Calculated properties

- Eu2FHLi2Te2 (P-4m2, #115), superlattice with 1/1 periodicity: HSE06 hybrid DFT calculated band gap Eg 1.86 eV
- BaPb2 (P-3m1): HSE06 hybrid DFT volume per atom 37.9 Å³/atom
- C2CsN2Rb (Pc, #7), superlattice with 2/2 periodicity: DFT (PBEsol) volume per atom 22.8 Å³/atom
- CaCsMgRbSb2 (Pm, #6), superlattice with 2/2 periodicity: PET-OMat-S (machine-learned potential) ΔHf -0.69 eV atom⁻¹
- lanthanum iron germanide LaFeGe3 (I4mm, #107): DFT (PBEsol) density 7.498 g/cm^3, average nearest-neighbor distance ⟨dNN⟩ 2.453 Å, a 4.302 Å, lattice parameter c 9.876 Å, average distance from La to its 17 nearest neighbors 3.278 Å [measured: a = 4.368 Å (single crystal, 300 K, single-crystal X-ray diffraction)]
- CdCo2In2MgNi2 (P-4m2, #115), superlattice with 1/1 periodicity: DFT-LDA (remark: doubtful) volume per atom 13.7 Å³/atom
- At2Mg (I-42d, #122): PET-MAD-S 1.6 (machine-learned potential) (remark: doubtful: it relaxed to a cell whose proportions differ from the given one's by over 8%) ΔHf -1.06 eV atom⁻¹
- Fe2CoAl2Ga2 intermetallic (Fmmm, #69), superlattice with 1/1 periodicity: r2SCAN meta-GGA (remark: doubtful: the average over energy may be far from the value at the Fermi level itself, and can even change the other way) density of states N(E) averaged over approximately EF ± 0.4 eV 0.579 states/eV per atom
- Ag2CuNiIn4 intermetallic (P-6m2, #187), superlattice with 1/1 periodicity: DFT (PBEsol) volume per atom 18.2 Å³/atom
- O8PSc2V (P2/c, #13), superlattice with 2/2 periodicity: CHGNet 0.3.0 (machine-learned potential) volume per atom 11.4 Å³/atom
- MgYCuP2 (P3m1): r2SCAN meta-GGA stiffness matrix element C33 107.6 GPa, stiffness matrix element C44 49.38 GPa, polycrystalline Poisson's ratio ν (Hill average) 0.244, isotropic aggregate VP 6.059 km/s, transverse sound velocity vt of the polycrystalline aggregate 3.526 km/s, θD^el 437.4 K
- CaCuBi intermetallic (F-43m, #216): DFT-LDA density of states N(E) averaged over approximately EF ± 0.4 eV 0.094 states/eV per atom
- CdHgS2 (P4/nmm), 4 + 4 superlattice: CHGNet 0.3.0 (machine-learned potential) (remark: doubtful: it relaxed to a cell whose proportions differ from the given one's by over 8%) volume per atom 22.3 Å³/atom
- MgYAu2Zn2 intermetallic (P-3m1, #164): r2SCAN meta-GGA ΔHf -0.62 eV atom⁻¹
- F2Ir2SeTe (P3m1, #156), superlattice with 2/2 periodicity: PET-MAD-S 1.6+D3(BJ) (machine-learned potential) ΔHf -0.71 eV atom⁻¹
- K6OSSe (P-3m1, #164), superlattice with 2/2 periodicity: r2SCAN meta-GGA density 2.415 g/cm^3, average nearest-neighbor distance ⟨dNN⟩ 2.729 Å, a 7.298 Å, lattice parameter c 10.78 Å, average distance from Se to its 12 nearest neighbors 3.512 Å, average distance from S to its 12 nearest neighbors 3.483 Å
- Ti2MoCo intermetallic (P4/mmm, #123): r2SCAN meta-GGA density of states N(E) averaged over approximately EF ± 0.4 eV 0.783 states/eV per atom, spin polarization ratio near the Fermi energy 4.06 %, largest on-site spin moment 1.120 Bohr magnetons
- IrRh2Al3 intermetallic (P4/mmm, #123): r2SCAN meta-GGA volume per atom 13.3 Å³/atom
- tin zinc cadmium telluride Sn2ZnCdTe4 (P3m1, #156), superlattice with 2/2 periodicity: optPBE-vdW calculated band gap Eg 0.16 eV
- rubidium thallium fluoride RbTlF2 (Amm2, #38), superlattice with 1/1 periodicity: rev-vdW-DF2 (remark: doubtful) harmonic average of the effective mass of holes over crystal directions 0.824 m₀
- Mg2La3Sn intermetallic (Cmmm, #65): HSE06 hybrid DFT density of states N(E) averaged over approximately EF ± 0.4 eV 0.679 states/eV per atom
- zircon-type O4SiTi: ωB97X calculated band gap Eg 9.57 eV
- Li2YAg intermetallic (F-43m, #216): r2SCAN meta-GGA calculated band gap Eg 0.00 eV
- S2SeTeZn4 (P222_1, #17), superlattice with 2/2 periodicity: HSE06 hybrid DFT average distance from Te to its 4 nearest neighbors 2.610 Å
- iridium ruthenium oxide IrRuO4 (P2_1/c, #14), superlattice with 1/1 periodicity: r2SCAN meta-GGA density 10.26 g/cm^3, average nearest-neighbor distance ⟨dNN⟩ 1.983 Å, a 4.874 Å, lattice constant b 4.873 Å, lattice parameter c 4.871 Å, angle between the a and c axes of the conventional cell 90.03 deg
- orthorhombic Cu2GeSe3 (Imm2): TM density of states N(E) averaged over approximately EF ± 0.4 eV 0.187 states/eV per atom
- zirconium tungsten selenide ZrWSe4 (R3m, #160), superlattice with 1/1 periodicity: optB88-vdW stiffness matrix element C33 43.34 GPa, stiffness matrix element C44 9.21 GPa, polycrystalline Poisson's ratio ν (Hill average) 0.284
- CSY2 (R3m, #160): r2SCAN meta-GGA volume per atom 19.2 Å³/atom
- Sc2CoNiZn2 intermetallic (Pmma, #51), superlattice with 1/1 periodicity: MACE-MPA-0 (machine-learned potential) B0 105 GPa
- mercury bismuth arsenide HgBiAs (R3m, #160): HSE06 hybrid DFT (remark: doubtful: it includes the strain energy of another functional's geometry) ΔHf 0.09 eV atom⁻¹
- hafnium tantalum niobium silicide Hf2TaNbSi2 (Pma2, #28), superlattice with 1/1 periodicity: r2SCAN meta-GGA density 11.04 g/cm^3, average nearest-neighbor distance ⟨dNN⟩ 2.657 Å, a 5.145 Å, lattice constant b 6.347 Å, lattice parameter c 6.328 Å, average distance from Ta to its 15 nearest neighbors 3.087 Å
- NbCo4Cu (F-43m): DFT (PBEsol) ΔHf -0.08 eV atom⁻¹